Calculated properties

* Ba<sub>4</sub>BiSb(100) slab (I4mm), 8.0 Å thick film: PET-MAD-S 1.6 (machine-learned potential) surface energy 0.5 J/m²
* LaSi2 (Fddd): rSCAN density of states within about 0.4 eV of the Fermi level 0.491 states/eV per atom
* SnS2 (Fd-3m), (001) surface, 5.2 Å film: PBE+D3 calculated smallest direct gap 1.433 eV [expt.: bulk SnS2 (CdI2 type (C6), P-3m1): smallest direct gap = 2.88 eV (direct transition, optical absorption)]
* HgAs2O6 (P-31m), (11-20) surface, 5.0 Å film: HSE06@PBE ionization potential 8.7 eV
* NbW<sub>2</sub>MoSe<sub>8</sub> (Pmm2), Se<sub>W</sub><sup>0</sup> defect (site 1 of 2), 24-atom host supercell: PBE+D3(BJ) mean outward shift of the defect site's first shell of neighbours 0.104 Å, largest shift of a host atom 0.183 Å
* alpha-cristobalite GeO2 (P41212), (001) surface, 10.8 Å film: DFT (PBE) (remark: doubtful: it includes the strain energy of another functional's geometry) surface energy 1.4 J/m²
* VOBr (Pmmn), sheet, 1 layer: DFT-LDA work function 5.2 eV
* CuAu-ordered InGaP2 (P-4m2): DFT-LDA bulk modulus 79 GPa
* cesium hexabromoplatinate, slab model of the (110) surface, roughly 8 angstroms thick, using the ordered phase's crystallographic axes, outermost bromine atoms replaced by chlorine: HSE06@PBE electron affinity 4.4 eV
* Cd<sub>2</sub>HgSTe<sub>2</sub> (Imm2): Stillinger-Weber (force field) volume 31 Å³ per atom
* SiGe (P1), C<sub>Ge</sub> defect (site 4 of 4), sublattice concentration 1/16: DFT (PBEsol) (remark: doubtful) substitution energy 1.4 eV
* nonacobalt octasulfide (I4/mmm), Cu<sub>Co</sub> defect (6-fold site), sublattice concentration 1/18: SevenNet-0 (machine-learned potential) substitution energy 1.0 eV
* sphalerite ZnTe, B substituting for Zn, 1 in 16: DFT (PBEsol) calculated widest gap near the Fermi level 0.809 eV, calculated gap between filled and empty levels 0.000 eV [expt.: undoped ZnTe (F-43m): band gap = 2.28 eV (298 K)]
* Al<sub>2</sub>PAs(110) slab (Pmn2<sub>1</sub>), 3.4 Å thick film: PW91 electron affinity 3.1 eV
* monoclinic GaAlO3 (C2/m): SCAN (remark: doubtful: it includes the strain energy of another functional's geometry) energy of formation -2.8 eV per atom
* indium(III) antimonide-I: DFT (PBE) (remark: doubtful: the k-mesh, or the interpolation on it, may be too coarse) shear modulus (Hill average) 16.62 GPa, Young's modulus (Hill average) 43.32 GPa, elastic constant C11 51.88 GPa, elastic constant C12 29.11 GPa, elastic constant C44 21.41 GPa, Poisson's ratio (Hill average) 0.303 [expt.: shear modulus = 22.1 GPa (isotropic average of measured elastic constants), Young's modulus = 61.9 GPa (zincblende, isotropic polycrystal average), C11 = 67.2 GPa (zincblende, 298 K), C12 = 36.45 GPa (300 K, ultrasound), C44 = 30.71 GPa (single crystal, 300 K), Poisson's ratio = 0.298 (isotropic average of measured elastic constants)]
* AuInTe<sub>2</sub> (R3m), Si<sub>In</sub> defect, doped with 14.3% silicon: DFT (PBEsol) density of states within about 0.4 eV of the Fermi level 0.237 states/eV per atom
* rutile molybdenum dioxide: revPBE (remark: doubtful: it includes the strain energy of another functional's geometry) energy of formation -1.7 eV per atom [expt.: formation enthalpy = -130 kcal/mol (tetragonal, TiO2 type, 298 K)]
* RuFe<sub>2</sub>(100) slab (Fmmm), 5.7 Å thick film: PET-OMat-S (machine-learned potential) surface energy 2.5 J/m²
* PtP<sub>2</sub>SnSe<sub>6</sub> (C2), two-dimensional (2D) nanosheet, 1-layer: rev-vdW-DF2 ionization potential 5.6 eV
* AgInSn(010) slab (Amm2), 3.5 Å thick film: DFT (PBEsol) density of states within about 0.2 eV of the Fermi level 0.641 states/eV per atom
* LaRh<sub>3</sub>B<sub>2</sub> (P6/mmm), V<sub>La</sub><sup>0</sup> defect, 36-atom host supercell: DFT (PBEsol) density of states within about 0.4 eV of the Fermi level 0.412 states/eV per atom
* Cu3TeS3Cl (R3m), neutral Te vacancy, 32-atom cell, from the pure elements: optB88-vdW (remark: doubtful: it includes the strain energy of another functional's geometry) defect formation energy 1.4 eV
* Sn (Fm-3m), (111) surface, 16.4 Å film: DFT (PBEsol) surface energy 0.4 J/m² [expt.: Sn (I41/amd): mean surface energy = 0.685 J/m² (at the melting point)]